Sn2Ge4SiC (space group Fmm2); HSE06; formation energy: 0.34 eV per atom
RuCoNiAl3 (space group P4mm); r2SCAN; lowest optical phonon at the zone centre (negative if imaginary): 143.7 cm⁻¹
Cs2HgBr (space group Cmcm); HSE06; volume: 53.1 Å³ per atom
FePt2Pd (space group P4/mmm); r2SCAN-L (remark: not the ground state); net magnetic moment: 0.99 μB per atom
delta-AuSn, (0001) biaxial strain, ε = +2.4%; r2SCAN; volume: 23.7 Å³ per atom [observed: unstrained AuSn (P63/mmc): volume 22.35 Å³/atom (diffraction)]
KInSTe (space group Cc); PBEsol; lowest optical phonon at the zone centre (negative if imaginary): 35.46 cm⁻¹; mean electronic relative permittivity: 5.580; long-wavelength refractive index (mean over directions): 2.362
ordered Ta0.5Nb0.5SbO5 (space group Amm2); N12; computed band gap: 3.05 eV
Rb2PdF5 (space group P4/mmm), P = 7.5 GPa; PBEsol+DMFT; largest lasting moment of a d shell in the paramagnet: 0.781 μB; largest instantaneous moment of a d shell: 1.150 μB